Computed values

- α-SnO (P4/nmm), -0.8% biaxial strain in the (100) plane: LDA (VWN) computed band gap 0.0 eV [experiment: unstrained SnO (P4/nmm): band gap 0.7 eV (indirect, approximate)]
- Na4CuPdF8 (P-1), +2.4% biaxial strain in the (001) plane: HSE computed band gap 3.6 eV
- Bi₂TiWO₈ (C2): r²SCAN computed band gap 2.4 eV
- Sc4In3N7 (R-3m), R-3m order with 43% unlike pairs: LDA computed band gap 1.2 eV
- ordered BaZr₀.₅Ti₀.₅O₃ (P4/mmm), uniaxially strained by -3% along [110]: GGA-PBE computed band gap 2.2 eV [experiment: unstrained BaZr0.5Ti0.5O3 (alloy, Pm-3m): band gap 3.3 eV (diffuse reflectance)]
- Mn2Ni4MgGa (R-3m): vdW-DF-cx computed band gap 0.0 eV
- Ca₃GeO (Imma): PBEsol+D3(BJ) (remark: doubtful: the gap is so narrow that the bands may be crossed or inverted) computed band gap 0.1 eV [experiment: optical gap 0.8 eV (from a Tauc plot for a direct gap, at room temperature, by diffuse reflectance, on a pressed powder)]
- MgAl₂O₄ (magnesium aluminum oxide) (Fd3̄m), in the MgGa₂O₄ lattice: PW91 computed band gap 4.2 eV
- ordered Ge₀.₅Si₄.₅C (Pm), uniaxial strain ∥ [100]: +2%, transverse dimensions constant: GGA-PBEsol computed band gap 0.0 eV
- Ba2BiSbO6 (R-3): HSE06@PBE computed band gap 2.9 eV
- bismuth-IV, shear strain of +3.6% between the [010] and [100] directions: GGA-PBE computed band gap 0.0 eV [experiment: Bi (phase not stated): band gap 0.8 eV (monolayer, planar honeycomb bonded to SiC(0001), topologically nontrivial gap)]
- Li2SrNb2O7 (I4/mmm): GGA-PBE computed band gap 1.6 eV
- CoPt2Ni3Si6 (P4mm), +1% biaxial strain in the (001) plane: LDA (VWN) computed band gap 0.0 eV
- SrIn₂Se₄ (Cccm): rSCAN computed band gap 2.2 eV
- Co4PtSi10 (C2/m): r²SCAN computed band gap 0.0 eV
- ordered In₀.₅Al₀.₅Sb (P3m1): GGA-PBEsol computed band gap 0.4 eV
- HfSi₂N₄ (R3m), (112̄0) in-plane biaxial strain of -1%: GGA-PBEsol computed band gap 2.3 eV
- ordered Ga₁.₅Al₀.₅O₃ (Cm), (001) in-plane biaxial strain of +0.8%: HSE06@PBE computed band gap 4.4 eV [experiment: Ga1.5Al0.5O3 (alloy, monoclinic beta, C2/m): band gap 5.15 eV (film, XPS energy loss onset)]
- ordered In₀.₅Ga₀.₅AlO₃ (R3), uniaxial strain ∥ [0001]: +1.6%, transverse dimensions constant: HSE06@PBE computed band gap 4.5 eV
- L12 TiPd₃: GGA-PBE computed band gap 0.0 eV
- beta-Si3N4 (P63/m): GGA-PBE computed band gap 4.3 eV [experiment: Si3N4 (amorphous): band gap 5.0 eV (approximate value)]
- 2H Cu₃Al martensite, (001) plane strained biaxially by -3%, remaining dimensions unchanged: LDA computed band gap 0.0 eV
- stannite-type CZGS, pressurized to 4 GPa: PBE0 computed band gap 2.6 eV [experiment: Cu2ZnGeS4 (stannite, I-42m) at ambient pressure: band gap 2.25 eV (300 K, direct)]
- AgIn (P3m1), uniaxially strained by +1.6% along [0001]: GGA-PBE computed band gap 0.0 eV
- 2H-molybdenum ditelluride (P6₃/mmc), (0001) plane strained biaxially by +2%, remaining dimensions unchanged: GW (G0W0@LDA) computed band gap 0.9 eV [experiment: unstrained MoTe2 (2H hexagonal, P63/mmc): band gap 0.83 eV]
- layered perovskite potassium tetrafluoronickelate, (001) in-plane biaxial strain of +2.4%: vdW-DF-cx computed band gap 0.5 eV
- BaCaMg4As4 (P2/m), -2.4% biaxial strain in the (001) plane, other dimensions held: HSE06@PBE computed band gap 1.6 eV
- B4 magnesia, shear strain of +1.8% between the [11̄00] and [0001] directions: HSEsol computed band gap 4.9 eV [experiment: unstrained MgO (Fm-3m): band gap 7.7 eV (approximate)]
- ordered PbS₀.₈₇₅Se₀.₁₂₅ (P2/m): HSE computed band gap 0.9 eV
- ordered Ge₀.₇₅Si₀.₂₅ (R3̄m), (0001) in-plane biaxial strain of +1%: GGA-PBEsol (remark: doubtful: the gap is so narrow that the bands may be crossed or inverted) computed band gap 0.0 eV
- MgMn₄O₈ (R3̄m): WC computed band gap 0.0 eV
- CsLiSO (P3m1): GW (G0W0@PBEsol) computed band gap 2.4 eV